DFT results

ReNbO$_6$ [P4mm, tetragonal]
functional: hybrid DFT (HSE06)
theoretical band gap: 1.5 eV

NaZrS2 [P63/mmc]
functional: DFT (r2SCAN)
volume: 20 Å³ per atom

beta-manganese monoboride
functional: DFT (r2SCAN)
largest atomic moment: 2.15 μB
magnetisation: 1.46 T
size of the spin polarisation at Fermi level: 28 %
lead of parallel spins over the best other order: 114 meV per magnetic atom
lab value: saturation moment per atom 0.915 μB (orthorhombic FeB-type, ceramic, 5 K, SQUID magnetic hysteresis)

zinc aluminum telluride (ZnAl$_2$Te$_4$) [C2/m, monoclinic]
functional: r²SCAN+rVV10
volume: 32 Å³ per atom

TaC [P63/mmc]
functional: DFT (PBE)
formation energy: -0.2 eV per atom
lab value: TaC (Fm-3m): formation enthalpy -144.1 kJ/mol (298 K)

Al$_4$Li$_8$As [R$\bar{3}$m, rhombohedral]
functional: DFT (PBE)
magnetic moment: 0.0 μB per atom

RhGdSi [Pnma, orthorhombic]
functional: DFT (r2SCAN)
density: 8.77 g/cm³
cohesive energy: 5.74 eV/atom
states at Fermi level: 0.45 per eV per atom

CaAlH4(BH4) [P-42m]
functional: hybrid DFT (HSE06)
theoretical band gap: 5.8 eV

Fe$_3$Mg$_4$O$_7$ [R$\bar{3}$m, rhombohedral]
functional: r²SCAN+rVV10
remark: the magnetic order is undecided
magnetic moment: 0.9 μB per atom

ScTmF$_6$ [P$\bar{6}$, hexagonal]
functional: hybrid DFT (HSE06)
remark: 4f levels left out
theoretical least direct gap: 8.97 eV

Cu$_2$O$_5$Se [C2/m, monoclinic]
functional: r²SCAN+rVV10
largest atomic moment: 0.64 μB
magnetisation: 0.00 T
lead of parallel spins over the best other order: -15 meV per magnetic atom

Li2Pt [P6/mmm]
functional: the RPA on formation and cohesion (on PBEsol's orbitals)
formation energy by the RPA: -0.51 eV per atom

Ho$_3$FeAl$_3$Si$_2$ [No. 189]
functional: DFT (PBE)
remark: 4f levels left out
theoretical band gap: 0.0 eV

MoK$_4$O$_4$ [P$\bar{1}$, triclinic]
functional: DFT (r2SCAN)
density: 3.03 g/cm³
cohesive energy: 4.04 eV/atom

Na$_8$P$_2$Se [Immm, orthorhombic]
functional: DFT (r2SCAN)
magnetic moment: 0.0 μB per atom

FeSc2CrN4 [C2]
functional: hybrid DFT (HSE06)
theoretical least direct gap: 1.71 eV